Calculated properties

* TiMoN2 [P2_1/m, No. 11]: r2SCAN volume 10 Å^3/atom
* Y2TeO6 [P2_12_12_1, No. 19]: r2SCAN volume 13 Å^3/atom [measured: volume 13.08 Å³/atom (293 K, diffraction)]
* Nb3Si2 [P4/mbm, No. 127]: r²SCAN+rVV10 volume 16 Å^3/atom
* Cs2NiO2 [I4/mmm, No. 139]: r²SCAN+U volume 26 Å^3/atom
* Hf2TiC2 [C2/m]: r2SCAN volume 14 Å^3/atom
* Ta6C3N [R3, No. 146]: vdW-DF-cx volume 13 Å^3/atom
* LiGaO2 [Pna21]: r²SCAN+rVV10 volume 11 Å^3/atom [measured: volume 10.75 Å³/atom (diffraction)]
* PdP2O6 [Pmna, No. 53]: r²SCAN+rVV10 volume 13 Å^3/atom [measured: volume 13.41 Å³/atom (diffraction)]
* Sc2IrZn [Fm-3m, No. 225]: r2SCAN volume 17 Å^3/atom
* TiSn2O6 [P-42_1m, No. 113]: r2SCAN volume 12 Å^3/atom
* orthorhombic CuS [Cmcm]: r²SCAN+rVV10 volume 16 Å^3/atom [measured: volume 16.71 Å³/atom (8 K, diffraction)]
* Hf2Te [P6_3/mmc, No. 194]: r2SCAN volume 24 Å^3/atom
* Hg2CdTeSe2 [I-4m2, No. 119]: HSEsol volume 30 Å^3/atom
* BaCaGa4O8 [P-31m]: HSEsol volume 13 Å^3/atom [measured: BaCaGa4O8 (Imm2): volume 14.01 Å³/atom (293 K, diffraction)]
* ordered CaTe0.75S0.25 [P-4m2, No. 115]: r²SCAN+rVV10 volume 36 Å^3/atom
* Ti2VMo2 [R-3m, No. 166]: r2SCAN volume 15 Å^3/atom
* TaBe2 [Fd-3m, No. 227]: r²SCAN-L volume 11 Å^3/atom
* LiSi2N3 [Cmc2_1, No. 36]: r2SCAN volume 10 Å^3/atom
* caesium chromate (Cs2CrO4) [Pnma, No. 62]: r2SCAN volume 21 Å^3/atom [measured: volume 20.71 Å³/atom (diffraction)]
* Hf3SiO8 [I-42m, No. 121]: HSE06 volume 11 Å^3/atom
* Ba3SrTa2O9 [P6_3/m, No. 176]: r2SCAN volume 17 Å^3/atom [measured: volume 16.35 Å³/atom (diffraction)]
* Co2Al9 [P2_1/c, No. 14]: r2SCAN volume 15 Å^3/atom
* NiMnSc2O6 [P2_1/c, No. 14]: r2SCAN volume 10 Å^3/atom
* Ca3Al2Si3O12 garnet: HSE06 volume 10 Å^3/atom [measured: volume 10.39 Å³/atom (298 K, diffraction)]